Computed values

compound & symmetry & case & functional & remark & result & experiment \\
\hline
Li1 Ru1 Si1 Ta1 & F4̄3m & - & r²SCAN & - & bulk modulus 199 GPa & - \\
Al2 Ga2 Lu1 & I4/mmm & - & r²SCAN & - & density of states within about 0.2 eV of the Fermi level 0.375 states/eV per atom & - \\
Cu5 Pt1 Ta1 Ti1 & Pmm2 & - & GGA-PBEsol & - & lowest optical phonon at the zone centre (negative if imaginary) 46.96 cm⁻¹ & - \\
Au1 Cu1 V10 & C2/m & - & r2SCAN+SOC & - & density of states within about 0.4 eV of the Fermi level 1.015 states/eV per atom & - \\
MgPd2Zn & Fm-3m & - & optB88-vdW & - & volume 15.1 Å³ per atom & - \\
NbRu4Al3 & P4/mmm & - & PET-OMAD-S (machine-learned potential) & - & volume 13.7 Å³ per atom & - \\
Re3Pt12Cu & P4/mmm & +4.5% shear strain between [001] and [100] & GGA-PBEsol & - & density of states within about 0.4 eV of the Fermi level 1.140 states/eV per atom; energy relative to the unstrained cell 12.80 meV/atom; shear stress 6.259 GPa & - \\
Ag1 Al4 Au3 O8 & R3̄m & - & GGA-PBEsol & - & bulk modulus 185 GPa & - \\
F6 Mg1 V1 & C2/m & -1% biaxial strain in the (100) plane & r²SCAN & - & volume 12.9 Å³ per atom & - \\
GeS2 & I-42d & +1.5% uniaxial strain along [001] & r²SCAN & - & volume 24.2 Å³ per atom & unstrained GeS2 (I-42d): volume = 22.88 Å³/atom (diffraction) \\
ZrSiC2 & P3m1 & +1.5% biaxial strain in the (0001) plane & revTPSS & - & electron effective mass 0.35 electron masses & - \\
MnFe14Si & Cmmm & +2.25% uniaxial strain along [100], other dimensions held & r²SCAN & - & density of states within about 0.4 eV of the Fermi level 0.699 states/eV per atom; spin polarisation near the Fermi level -16.12 %; largest spin moment on one atom 2.609 μB & - \\
C₄H₁₂Br₂CuN₂₀ & P4nc & on the lattice of C4H12Cl2CuN20 & r2SCAN+D3(BJ) & - & bulk modulus 29 GPa & - \\
hcp Ti & - & - & WC & - & density of states within about 0.2 eV of the Fermi level 1.178 states/eV per atom; mean Fermi velocity 2.486 10⁵ m/s & - \\
Al1 Ca2 O4 & I4/mmm & - & vdW-DF & - & density of states within about 0.2 eV of the Fermi level 0.921 states/eV per atom & - \\
C₆H₆INO & P2₁ & - & LDA & - & hole mass (harmonic mean over directions) 1.720 m_e & - \\
In2Ga2SnO8 & C2/m & - & GW (G0W0@r2SCAN) & - & theoretical band gap 3.21 eV & - \\
Br2 Cl4 Cs2 Te1 & I4/mmm & - & PET-MAD-S 1.6 (machine-learned potential) & - & volume 34.2 Å³ per atom & - \\
Al4 Co2 Cu1 Pt1 & R3̄m & - & OFR2 & - & density of states within about 0.2 eV of the Fermi level 0.322 states/eV per atom & - \\
Ag1 Ge6 Y2 & Amm2 & on the lattice of Y2CuGe6 & r2SCAN-L & doubtful: the k-mesh, or the interpolation on it, may be too coarse & density of states within about 0.2 eV of the Fermi level 0.254 states/eV per atom & - \\
Ag2 Ga2 Y1 & I4/mmm & at 7.5 GPa & GGA-PBEsol & - & volume 17.8 Å³ per atom & - \\
Hf4 S4 Se6 Ti1 & P3m1 & - & r2SCAN+rVV10 & - & formation energy -1.63 eV per atom & - \\
Nb1 Rh5 & Cmmm & -1.6% biaxial strain in the (010) plane & GGA-PBEsol & - & volume 13.8 Å³ per atom & - \\
C6 Ti2 V3 W1 & C2/m & on the lattice of Nb3WTi2C6 & r²SCAN & - & density of states within about 0.4 eV of the Fermi level 0.487 states/eV per atom & - \\